{"formula": "rhombohedral InKSe2", "sg": "No. 166", "xc": "r²SCAN", "formation energy per atom [eV/atom]": -1.06}
{"formula": "triclinic Fe4NaS4", "sg": "No. 1", "xc": "r2SCAN+rVV10", "mass density [g cm⁻³]": 3.53, "formation energy ΔE_cp relative to the most competing phases [meV per atom]": 29, "E_coh [eV/atom]": 4.31}
{"formula": "hexagonal Ta2TiC3", "sg": "No. 194", "xc": "r²SCAN", "bulk modulus B [GPa]": 300}
{"formula": "trigonal PoO2", "sg": "No. 164", "xc": "r2SCAN+D4", "V/N [Å^3/atom]": 15.9, "experiment": "PoO2 (Fm-3m): volume = 15.33 Å³/atom (diffraction)"}
{"formula": "tetragonal Co4K3O8", "sg": "No. 99", "xc": "r2SCAN+U", "maximum local magnetic moment [μB]": 2.63, "magnetization [T]": 0.01, "magnitude of the spin polarisation P at the Fermi energy [%]": 31}
{"formula": "trigonal W2Ta2HfC5", "sg": "No. 156", "xc": "r²SCAN", "formation energy per atom [eV/atom]": -0.51}
{"formula": "CoFeF4", "sg": "I41md", "xc": "r2SCAN+U", "mass density [g cm⁻³]": 4.41, "formation energy ΔE_cp relative to the most competing phases [meV per atom]": 1}
{"formula": "NaInSnSe4", "sg": "I-4", "xc": "r2SCAN+rVV10", "V/N [Å^3/atom]": 30.7}
{"formula": "monoclinic ZnMgSi2P4", "sg": "No. 5", "xc": "r²SCAN", "formation energy per atom [eV/atom]": -0.45}
{"formula": "cubic ZnLi2O2", "sg": "No. 216", "xc": "r²SCAN", "formation energy per atom [eV/atom]": -1.82}
{"formula": "Rh3PbB", "sg": "Pm-3m", "xc": "r²SCAN", "net magnetic moment μ [μB/atom]": 0.00}
{"formula": "trigonal Be2MgN2", "sg": "No. 164", "xc": "HSE", "net magnetic moment μ [μB/atom]": 0.00}
{"formula": "TlBiF6", "sg": "R-3", "xc": "r²SCAN", "computed E_g [eV]": 2.47}
{"formula": "tetragonal Rh4Ru6Li5Si5", "sg": "No. 139", "xc": "r²SCAN", "formation energy per atom [eV/atom]": -0.56}
{"formula": "monoclinic Mn3O6H2", "sg": "No. 5", "xc": "r2SCAN+U", "maximum local magnetic moment [μB]": 4.03, "magnetization [T]": 1.34, "E(lowest non-FM order) − E(FM) [meV per magnetic atom]": 6}
{"formula": "RbY(CO3)2", "sg": "R-3m", "xc": "r²SCAN", "formation energy per atom [eV/atom]": -2.30}
{"formula": "CuGaGeS4", "sg": "I-4", "xc": "DD-r2SCANH with spin-orbit coupling", "computed E_g [eV]": 3.26}
{"formula": "orthorhombic Co2Ce3Ge7", "sg": "No. 65", "xc": "r²SCAN", "computed E_g [eV]": 0.00}
{"formula": "trigonal CoTeBr", "sg": "No. 156", "xc": "r2SCAN+rVV10", "V/N [Å^3/atom]": 23.5}
{"formula": "hexagonal TaC", "sg": "No. 194", "xc": "GGA-PBEsol", "formation energy per atom [eV/atom]": -0.66, "experiment": "TaC (cubic face-centered, Fm-3m): formation enthalpy = -0.737 eV/atom"}
{"formula": "orthorhombic BaRa3Si2O4", "sg": "No. 31", "xc": "r²SCAN", "rigidity modulus [GPa]": 23, "elastic modulus [GPa]": 58}
{"formula": "cubic ZnHgTiZr", "sg": "No. 216", "xc": "r²SCAN", "bulk modulus B [GPa]": 119}
{"formula": "Ta5ReB4", "sg": "P4/m", "xc": "GGA-PBE", "mass density [g cm⁻³]": 15.22, "formation energy ΔE_cp relative to the most competing phases [meV per atom]": 48, "E_coh [eV/atom]": 8.04, "DOS at the Fermi level [per eV per atom]": 0.24}
{"formula": "spinel Co2ZnO4", "xc": "HSE", "computed min. direct gap [eV]": 4.04, "experiment": "Co2ZnO4 (Fd-3m): optical gap = 2.26 eV (film, optical transmission)"}
{"formula": "monoclinic MgFe3O10P2", "sg": "No. 5", "xc": "r2SCAN+U", "largest altermagnetic splitting between spin-up and spin-down bands [eV]": 0.54, "avg. altermagnetic splitting ΔE_avg [eV]": 0.198, "altermagnetic (AM) stabilisation energy ΔE = min(E_non-AM) − min(E_AM) [meV per magnetic atom]": 12.8}
{"formula": "rhombohedral Ti3Ca2Na3O8", "sg": "No. 166", "xc": "r²SCAN", "maximum local magnetic moment [μB]": 0.68, "magnetization [T]": 0.00, "E(lowest non-FM order) − E(FM) [meV per magnetic atom]": -3}
{"formula": "monoclinic Cd2Ca4AsP3", "sg": "No. 8", "case": "gap: HSE06, wavelength: 589, thickness: 500", "xc": "r2SCAN with independent particles and HSE06's gap", "independent-particle electronic dielectric constant": 8.50}
{"formula": "hexagonal AgSrAs", "sg": "No. 194", "xc": "HSE", "V/N [Å^3/atom]": 25.0, "experiment": "volume = 24.55 Å³/atom (diffraction)"}
{"formula": "orthorhombic VCoLiO4", "sg": "No. 74", "xc": "r2SCAN+U+rVV10", "maximum local magnetic moment [μB]": 2.59, "magnetization [T]": 0.00, "E(lowest non-FM order) − E(FM) [meV per magnetic atom]": -5}
{"formula": "beta-K2Te2", "sg": "No. 194", "xc": "r2SCAN+rVV10", "mass density [g cm⁻³]": 3.41, "E_coh [eV/atom]": 2.71}
{"formula": "RbAuCl4", "sg": "C2/c", "xc": "r²SCAN", "V/N [Å^3/atom]": 29.8, "experiment": "volume = 29.33 Å³/atom (diffraction)"}
{"formula": "EuNiSi3", "sg": "I4mm", "xc": "r²SCAN", "rigidity modulus [GPa]": 68, "elastic modulus [GPa]": 168}